{"compound": "Ca₂HfSe₄ (calcium hafnium selenide)", "space_group": "I4̄2d", "method": "r²SCAN", "volume per atom [Å3/atom]": 22.9}
{"compound": "cubic rubidium cadmium fluoride", "method": "r²SCAN", "volume per atom [Å3/atom]": 17.2}
{"compound": "RbFeCrF₆ (rubidium iron chromium fluoride)", "space_group": "I4̄m2", "method": "r2SCAN+U", "maximum local magnetic moment [μB]": 3.46, "saturation magnetisation μ_0M_s [T]": 0.63, "energetic preference for ferromagnetism over the lowest-lying alternative ordering [meV per magnetic atom]": 4}
{"compound": "SrAu2ThO4", "space_group": "C2/m", "method": "r²SCAN", "ε_∞ (r2SCAN)": 4.45}
{"compound": "dwornikite (NiSO₄·H₂O)", "method": "r2SCAN+U", "formation energy from the elements [eV per atom]": -1.42}
{"compound": "NNa₄O₄Re", "space_group": "I4", "method": "r²SCAN", "incompressibility [GPa]": 48}
{"compound": "Br₂Ca₂S", "space_group": "P3̄m1", "method": "r2SCAN+rVV10", "magnetization M [Bohr magnetons per atom]": 0.00}
{"compound": "nickel dioxide", "space_group": "Pa3̄", "method": "r2SCAN+rVV10", "crystal density [g/cm³]": 5.68, "atomization energy per atom [eV per atom]": 4.33}
{"compound": "Ir2Si", "space_group": "Pnma", "method": "r²SCAN", "volume per atom [Å3/atom]": 13.4}
{"compound": "rutile-type iron dioxide", "method": "r²SCAN", "formation energy from the elements [eV per atom]": -1.42}
{"compound": "YbCoH3", "space_group": "Pm-3m", "method": "r²SCAN", "incompressibility [GPa]": 103}
{"compound": "CaV2Cl6", "space_group": "P-31m", "method": "r2SCAN+U", "magnetization M [Bohr magnetons per atom]": 0.00}
{"compound": "Th3NiPt2Al3", "space_group": "P-62m", "method": "r²SCAN", "formation energy from the elements [eV per atom]": -0.96}
{"compound": "Gd7Pd3", "space_group": "P63mc", "method": "PBE", "volume per atom [Å3/atom]": 27.8, "experiment": "volume = 27.07 Å³/atom (diffraction)"}
{"compound": "AgPtF6", "space_group": "P-1", "method": "r²SCAN", "calculated lowest direct bandgap [eV]": 0.32}
{"compound": "EuF₆Si", "space_group": "R3̄m", "system": "gap: HSE06, wavelength: 589, thickness: 500", "method": "r2SCAN with independent particles and HSE06's gap, where absorption reaches 1 per μm", "threshold energy hν for an absorption coefficient of 1 per micron [eV]": 5.66}
{"compound": "magnesium manganite", "space_group": "I4₁/amd", "method": "r2SCAN+U+rVV10", "volume per atom [Å3/atom]": 10.8, "experiment": "volume = 10.88 Å³/atom (diffraction)"}
{"compound": "cesium germanium bromide", "space_group": "Ama2", "method": "r2SCAN+rVV10", "crystal density [g/cm³]": 3.93, "formation energy ΔE_cp relative to the most competing phases [meV per atom]": 31, "atomization energy per atom [eV per atom]": 3.06}
{"compound": "K4BeAs2", "space_group": "R-3m", "method": "r2SCAN+rVV10", "volume per atom [Å3/atom]": 33.7, "experiment": "volume = 34.33 Å³/atom (diffraction)"}
{"compound": "LiCo₂InS₄ (lithium cobalt indium sulfide)", "space_group": "P3̄m1", "system": "transition: Néel", "method": "r2SCAN+rVV10 fit to orders", "Weiss constant from a fit to ordered spin states [K]": -807}
{"compound": "PtTe (platinum telluride)", "space_group": "R3̄m", "method": "PBE", "volume per atom [Å3/atom]": 23.9, "experiment": "volume = 22.65 Å³/atom (diffraction)"}
{"compound": "selenium", "space_group": "Pm3̄m", "method": "r2SCAN+D3", "volume per atom [Å3/atom]": 21.9, "experiment": "Se (P21/c): volume = 30.13 Å³/atom (diffraction)"}
{"compound": "Au-Ga compound AuGa", "space_group": "Pnma", "method": "r²SCAN", "formation energy from the elements [eV per atom]": -0.22}
{"compound": "NiMnCl₆ (nickel manganese chloride)", "space_group": "R3̄", "method": "r2SCAN+rVV10", "formation energy from the elements [eV per atom]": -1.09}